Calculated properties

Task: estimate the DFT (PBE) result for Zr3C in R-3c (on the lattice of Zr3O).
Answer: calculated bandgap 0.00 eV

Q: What does RPBE give for NaLiHg in P-6m2?
A: The frequency of the lowest Γ-point optical mode (negative values denote imaginary frequencies) is -34.87 cm-1.

Q: What does HSE06@PBE give for Cs3Sb2I9 in P-3m1?
A: The calculated minimum direct band gap is 2.041 eV.

Experiment gives InAs (wurtzite, P63mc) a band gap of 0.48 eV (nanostructure, 10 K, polarized photocurrent spectroscopy).
Task: estimate the hybrid DFT (HSE06) result for WZ InAs (at a pressure of 1 GPa).
Answer: calculated bandgap 0.29 eV

Q: What does DFT (PBEsol) give for TiCrN2 in P4/mmm (under biaxial strain of -2.4% in the (110) plane)?
A: The length of lattice vector a is 2.920 Å, the length of lattice vector c is 4.034 Å, the volumetric mass density is 6.176 g cm⁻³, the ⟨dNN⟩ is 2.017 Å, the shortest N nearest-neighbour distance is 2.017 Å and the distance from nitrogen to the furthest atom in its first coordination sphere is 2.100 Å.

Task: estimate the DFT (PBE) result for Tm2Ni3Ge5 in Ibam.
Answer: formation energy -0.60 eV per atom

As measured, unstrained TiAg (P4/mmm) has a volume of 17.17 Å³/atom (diffraction).
Q: What does DFT (r2SCAN) give for gamma-CuTi-type TiAg (under biaxial strain of +0.8% in the (110) plane)?
A: The mean atomic volume is 17.2 Å³/atom.

Q: What does DFT (PBEsol) give for Ta2Nb2AsBi3 in C2?
A: The density of states within about 0.2 eV of the Fermi energy is 0.275 states/eV per atom.

Q: What does DFT (PBE) give for NaSrGa6 in P4/mmm?
A: The formation energy is -0.11 eV per atom.

Q: What does r2SCAN+D3(BJ)-ATM give for ordered Ga0.25Al0.75As in Amm2 (uniaxial strain ∥ [100]: +3%)?
A: The frequency of the lowest Γ-point optical mode (negative values denote imaginary frequencies) is 70.66 cm-1.

Task: estimate the DFT (PBEsol) result for SrAl2Ge2 in P-3m1 (lattice parameters set to CaAl2Ge2 values).
Answer: density of states within about 0.2 eV of the Fermi energy 0.139 states/eV per atom, direction-averaged ωp 2.284 eV, ωp (basal plane) 2.521 eV, ωp ∥ c 1.717 eV, ρ0λ averaged over transport directions 52.91 10⁻¹⁶ Ω m² and basal-plane resistivity scaling figure of merit (ρ0λ) 45.78 10⁻¹⁶ Ω m²

Task: estimate the PW91 result for Zn4TeSeS2 in Cm (remark: doubtful: it includes the strain energy of another functional's geometry).
Answer: formation energy -0.67 eV per atom